Computed values

compound & symmetry & system & expt. & functional & remark & E_f [eV/atom] \\
\hline
magnesium chromium nitride (MgCrN2) & P63/mmc & - & - & RPA@r2SCAN & - & -0.76 \\
hafnium palladium silicide (HfPdSi) & Pnma & - & - & PET-OMAD-S (machine-learned potential) & - & -1.02 \\
MoTeSeF & P2/m & (1,1) superlattice & - & PET-MAD-S 1.6 (machine-learned potential) & doubtful: the cells may differ in a second way, such as a distortion that only some of them made, so their differences needn't come from the stated change & -0.69 \\
FeCoPd3 & R3m & - & - & r2SCAN & doubtful: it includes the strain energy of another functional's geometry & -0.01 \\
IrGa & Pnma & - & IrGa (Pm-3m): formation enthalpy = -86.6 kJ/mol, or -0.4488 eV/atom (298 K, direct synthesis calorimetry) & PBEsol & - & -0.29 \\
ZnSnAsP & P-4 & (2,2) superlattice & - & MACE-MPA-0 (machine-learned potential) & - & -0.19 \\
ZrSeS & P2/m & - & - & LDA & doubtful: it includes the strain energy of another functional's geometry & -1.50 \\
ordered Ba0.5Ca0.5Ag2Ge2 & P4/mmm & (1,1) superlattice & - & PET-MAD-S 1.6 (machine-learned potential) & - & -0.33 \\
Sr2LiCuP2 & Pmm2 & 1 + 1 superlattice & - & PBEsol & - & -0.87 \\
CdHgOTe & I212121 & (1,1) superlattice & - & optB86b-vdW & doubtful: it includes the strain energy of another functional's geometry & -0.41 \\
LaYScGaC & Pmmm & (1,1) superlattice & - & HSE06 & doubtful: it includes the strain energy of another functional's geometry & -0.52 \\
BaSrRuNbO6 & R-3m & 2 + 2 superlattice & - & r2SCAN & - & -2.74 \\
Ti-Rh-Cu-Ni compound TiRhCu2Ni2 & Imm2 & (1,1) superlattice & - & WC & - & -0.22 \\
nickel tin bismuth antimonide (NiSnBiSb) & Pm & (1,1) superlattice & - & r2SCAN & - & 0.19 \\
ordered Mo1.5W1.5Si & R-3 & (2,2) superlattice & - & PET-OMat-S (machine-learned potential) & - & -0.19 \\
Na2SrCaSb2 & P-4m2 & 1 + 1 superlattice & - & vdW-DF & doubtful: it includes the strain energy of another functional's geometry & -0.89 \\
Hg5ZnS2Te4 & P3m1 & - & - & SCAN & doubtful: it includes the strain energy of another functional's geometry & -0.21 \\
Sr-Ag-Pd-Au compound Sr2AgPdAu8 & P-6m2 & (1,1) superlattice & - & PBEsol & - & -0.45 \\
FeRuNi2Au4 & P4mm & 1 + 1 superlattice & - & PBEsol & - & 0.13 \\
Ba-Pt-Ga-Sn compound BaPtGaSn2 & I4mm & - & - & r2SCAN & - & -0.75 \\
NbMoS4 & R-3m & 2 + 2 superlattice & - & rev-vdW-DF2 & - & -0.96 \\
ordered Pd2AgZn0.5Hg0.5 & Pmmm & (3,3) superlattice & - & MACE-MPA-0 (machine-learned potential) & - & -0.22 \\
LaBrClI & Pm & 1 + 1 superlattice & - & HSE06 & - & -2.25 \\
HfZrTiAlN & Amm2 & (1,1) superlattice & - & HSE06 & - & -1.04 \\